Computed values

- rhombohedral Mg2AlNbO6 in No. 146: G0W0 with the Bethe-Salpeter equation (from r2SCAN) (remark: estimated for the indirect exciton, with the direct one at 4.72 eV) calculated optical energy gap from BSE on top of G0W0 4.63 eV
- monoclinic NbSbO4 in No. 14: G0W0 with the Bethe-Salpeter equation (from r2SCAN) calculated optical energy gap from BSE on top of G0W0 3.83 eV, G0W0-BSE energy of the first direct exciton 3.87 eV, calculated Eb of the optical-gap exciton 0.31 eV; vs experiment: NbSbO4 (Pna21): band gap = 3.1 eV (powder, diffuse reflectance)
- triclinic Zn7Be5Si6O24 in No. 1: G0W0 with the Bethe-Salpeter equation (from r2SCAN) calculated optical energy gap from BSE on top of G0W0 6.30 eV, G0W0-BSE energy of the first direct exciton 6.34 eV
- triclinic C26H22O2N6S16 in No. 2: G0W0 with the Bethe-Salpeter equation (from r2SCAN) (remark: estimated for the indirect exciton, with the direct one at 1.87 eV) calculated optical energy gap from BSE on top of G0W0 1.51 eV
- orthorhombic Rb2LiNbO4 in No. 36: G0W0 with the Bethe-Salpeter equation (from r2SCAN) calculated optical energy gap from BSE on top of G0W0 5.43 eV, G0W0-BSE energy of the first direct exciton 5.47 eV, calculated Eb of the optical-gap exciton 1.10 eV
- monoclinic LuMoO4F in No. 14: G0W0 with the Bethe-Salpeter equation (from r2SCAN) (remark: estimated for the indirect exciton, with the direct one at 4.53 eV) calculated optical energy gap from BSE on top of G0W0 4.43 eV
- monoclinic SrB4O7 in No. 5: G0W0 with the Bethe-Salpeter equation (from r2SCAN) (remark: estimated for the indirect exciton, with the direct one at 9.94 eV) calculated optical energy gap from BSE on top of G0W0 9.50 eV; vs experiment: SrB4O7 (orthorhombic Pmn21): optical gap = 10.33 eV (optical absorption edge)
- tetragonal LiScGeS4 in No. 91: G0W0 with the Bethe-Salpeter equation (from r2SCAN) calculated optical energy gap from BSE on top of G0W0 2.19 eV, G0W0-BSE energy of the first direct exciton 2.22 eV, calculated Eb of the optical-gap exciton 0.21 eV
- orthorhombic BeB2O4 in No. 33: G0W0 with the Bethe-Salpeter equation (from r2SCAN) calculated optical energy gap from BSE on top of G0W0 10.58 eV, G0W0-BSE energy of the first direct exciton 10.67 eV, calculated Eb of the optical-gap exciton 1.01 eV
- orthorhombic CsIBr2 in No. 62: G0W0 with the Bethe-Salpeter equation (from r2SCAN) calculated optical energy gap from BSE on top of G0W0 2.67 eV, G0W0-BSE energy of the first direct exciton 2.69 eV, calculated Eb of the optical-gap exciton 1.62 eV
- monoclinic GaAlI4 in No. 14: G0W0 with the Bethe-Salpeter equation (from r2SCAN) calculated optical energy gap from BSE on top of G0W0 4.30 eV, G0W0-BSE energy of the first direct exciton 4.36 eV, calculated Eb of the optical-gap exciton 0.74 eV
- trigonal Be15Al4O21 in No. 157: G0W0 with the Bethe-Salpeter equation (from r2SCAN) calculated optical energy gap from BSE on top of G0W0 9.74 eV, calculated Eb of the optical-gap exciton 0.78 eV
- rhombohedral KHf2V3O12 in No. 167: G0W0 with the Bethe-Salpeter equation (from r2SCAN) (remark: estimated for the indirect exciton, with the direct one at 3.85 eV) calculated optical energy gap from BSE on top of G0W0 3.68 eV
- Mg3Si4(BF4)6F16 in C2: G0W0 with the Bethe-Salpeter equation (from r2SCAN) calculated optical energy gap from BSE on top of G0W0 11.39 eV, G0W0-BSE energy of the first direct exciton 11.39 eV, calculated Eb of the optical-gap exciton 2.66 eV
- tetragonal Hf9Zr5Ge2O32 in No. 111: G0W0 with the Bethe-Salpeter equation (from r2SCAN) calculated optical energy gap from BSE on top of G0W0 5.54 eV, calculated Eb of the optical-gap exciton 0.88 eV
- rhombohedral CsMg(BF4)3 in No. 148: G0W0 with the Bethe-Salpeter equation (from r2SCAN) calculated optical energy gap from BSE on top of G0W0 11.18 eV, G0W0-BSE energy of the first direct exciton 11.18 eV, calculated Eb of the optical-gap exciton 1.99 eV
- Ba2GeS4 in Pnma: G0W0 with the Bethe-Salpeter equation (from r2SCAN) calculated optical energy gap from BSE on top of G0W0 3.74 eV, G0W0-BSE energy of the first direct exciton 3.74 eV, calculated Eb of the optical-gap exciton 0.32 eV
- orthorhombic TlTeF5 in No. 62: G0W0 with the Bethe-Salpeter equation (from r2SCAN) (remark: estimated for the indirect exciton, with the direct one at 6.72 eV) calculated optical energy gap from BSE on top of G0W0 6.23 eV
- cubic MgSiF6 in No. 201: G0W0 with the Bethe-Salpeter equation (from r2SCAN) calculated optical energy gap from BSE on top of G0W0 11.83 eV, G0W0-BSE energy of the first direct exciton 11.83 eV, calculated Eb of the optical-gap exciton 1.80 eV
- monoclinic C10N2SeF6 in No. 4: G0W0 with the Bethe-Salpeter equation (from r2SCAN) (remark: estimated for the indirect exciton, with the direct one at 2.99 eV) calculated optical energy gap from BSE on top of G0W0 2.71 eV
- trigonal Sc2Zr4O8Se2S in No. 164: G0W0 with the Wannier-Mott model (from r2SCAN) (remark: estimated for the indirect exciton, with the direct one at 2.65 eV, and with the binding by the Wannier-Mott model) calculated optical energy gap from BSE on top of G0W0 2.44 eV
- cubic MgCd3Te4 in No. 215: G0W0 with the Wannier-Mott model (from r2SCAN) (remark: with the binding by the Wannier-Mott model) calculated optical energy gap from BSE on top of G0W0 2.29 eV, G0W0-BSE energy of the first direct exciton 2.29 eV
- tetragonal LiMg2AlTe4 in No. 121: G0W0 with the Wannier-Mott model (from r2SCAN) (remark: with the binding by the Wannier-Mott model) calculated optical energy gap from BSE on top of G0W0 3.97 eV, G0W0-BSE energy of the first direct exciton 3.97 eV
- C26H26O2N10S14 in P-1: G0W0 with the Bethe-Salpeter equation (from r2SCAN) (remark: estimated for the indirect exciton, with the direct one at 2.44 eV) calculated optical energy gap from BSE on top of G0W0 2.27 eV